Computed values

CsNa2As in #225 by hybrid DFT (HSE06) -> average volume per atom 29 A^3/atom
In2B3P4As in #160 by DFT (r2SCAN) -> average volume per atom 17 A^3/atom
BaAl2O4 in Ama2 by r2SCAN+D4 -> average volume per atom 15 A^3/atom [experiment: BaAl2O4 (P6322): volume 14.82 Å³/atom (diffraction)]
Ga2B2As2PSb in #3 by hybrid DFT (HSE06) -> average volume per atom 19 A^3/atom